DFT results

AsTe [Fm-3m], +0.8% [111] uniaxial strain / PBE (remark: doubtful) / density of states within about 0.2 eV of the Fermi level: 0.570 states/eV per atom / mean Fermi velocity: 14.30 10⁵ m/s
GeTiO3 [Pm-3m] / PBE (remark: doubtful) / hole mass (harmonic mean over directions): 1.513 m_e
Cd2SSe [P3m1], +1.5% uniaxial strain along [11-20] / PBEsol / mean transverse strain: -0.551 %
anatase TiO2 [I41/amd], started as anatase / HSE06 / calculated band gap: 3.64 eV; vs expt.: band gap 3.2 eV (anatase)
α-quartz SiO2 [P3221] / Tersoff (force field) / volume: 13.7 Å³/atom; vs expt.: volume 12.56 Å³/atom (diffraction)
Sr5V2CrO10 [Cm] / PBE+U / formation energy: -2.85 eV/atom
Sn2CdSeTe2 [P3m1] / PET-OMat-S (machine-learned potential) / elastic constant C11: 49.00 GPa / elastic constant C12: 29.09 GPa / elastic constant C13: 15.31 GPa / elastic constant C33: 28.58 GPa / elastic constant C44: 1.38 GPa
AgInW2O8 (silver indium tungstate) [P2] / PET-OMAD-S+D3(BJ) (machine-learned potential) / lowest optical phonon at the zone centre (negative if imaginary): 74.87 cm⁻¹
Co3PdMn2 [P3m1] / PBEsol / net magnetic moment: 0.88 μB/atom
wurtzite cadmium telluride, starting from the wurtzite structure / PBEsol / shear modulus (Hill average): 13.80 GPa / Young's modulus (Hill average): 37.31 GPa / elastic constant C11: 61.01 GPa / elastic constant C12: 34.98 GPa / elastic constant C13: 28.31 GPa; vs expt.: CdTe (F-43m): shear modulus 14.2 GPa, Young's modulus 38 GPa (polycrystal, 298 K)
W3MoSe4Te4 [P3m1] / rev-vdW-DF2 / lattice constant a: 3.419 Å / lattice constant c: 27.30 Å / density: 8.857 g/cm³ / mean distance to the nearest neighbour: 2.625 Å / shortest distance from Se to its first shell of neighbours: 2.550 Å / longest distance from Se to its first shell of neighbours: 2.564 Å
Sr2NbVO7 [Cmc21] / PBE+U / volume: 13.8 Å³/atom
SnGeS2Se2, sheet, uniaxial ε = -1% along the shortest lattice translation / HSE06@PBE / electron affinity: 5.34 eV
Li2CuCl3 [P-3m1], under 9 GPa pressure / PBEsol0 / calculated band gap: 5.89 eV
GaSc2Al3N6 [Amm2] / mBJ (remark: doubtful: the result may have an error that comes from the set-up or the analysis) / mean electron effective mass: 0.58 m_e
TaNbP2 [Pmm2] / MACE-MPA-0 (machine-learned potential) (remark: without LO-TO splitting) / highest zone-center phonon frequency: 252 cm-1
Pb2TiSnO6 [P4/mmm] / HSE06 / calculated smallest direct gap: 3.085 eV
SnBiSbS4 [I-4m2] / LAK / calculated band gap: 0.00 eV
WTaAl6 [C2/m] / PBE / mean distance from the W site to its 12 nearest neighbours: 2.796 Å
CuTlO2 [R-3m], with the lattice vectors of NaTlO2 / PBEsol / mean distance to the nearest neighbour: 2.300 Å / mean distance from the Cu site to its 6 nearest neighbours: 2.204 Å
In2AlN3 [P3m1] / HSE06 / calculated band gap: 1.38 eV
MgZnGa4O8 [F-43m] / MACE-MPA-0 (machine-learned potential) / volume: 10.8 Å³/atom
Ga6PAs5 [P3m1], ε_biax = +2.4% in the (10-10) plane / r2SCAN / hole mass (harmonic mean over directions): 0.123 m_e / energy relative to the unstrained cell: 12.50 meV/atom / mean in-plane stress, positive in tension: 3.703 GPa
Al3GaSb2As2 [Cmm2], ε_biax = +3.6% in the (001) plane / GW (G0W0@PBE) / calculated band gap: 0.74 eV